At the PBEsol level, rock-salt ZrN [Fm-3m] (+1.6% biaxial strain in the (110) plane, other dimensions held) shows an electronic DOS in a window of about ±0.2 eV centered on the Fermi energy of 0.336 states/eV per atom, a mean Fermi speed of 10.01 10⁵ m/s, a Drude plasma energy ħω_p averaged over directions of 8.657 eV, an orientationally averaged ρλ figure of merit of 6.809 10⁻¹⁶ Ω m², an energy difference ΔE with respect to the unstrained lattice of 11.38 meV atom⁻¹ and an average in-plane stress (σ<sub>xx</sub> + σ<sub>yy</sub>)/2 (tensile > 0) of 9.347 GPa. In the lab, ZrN (Fm-3m) shows a plasma energy of 8.07 eV (film, 295 K, Drude-Lorentz fit to published optical spectra).